How well do first-principles methods describe ferroelastic K3Na(SeO4)2?

Volume
- calculated, r2SCAN: 15.85 Å³/atom
- measured: 15.99 Å³/atom (diffraction)